How well do first-principles methods describe C8H7Cl2N3S (P-1)?

Volume: calculated: r²SCAN+rVV10 11.89 Å³/atom | measured: 12.18 Å³/atom (113 K, diffraction)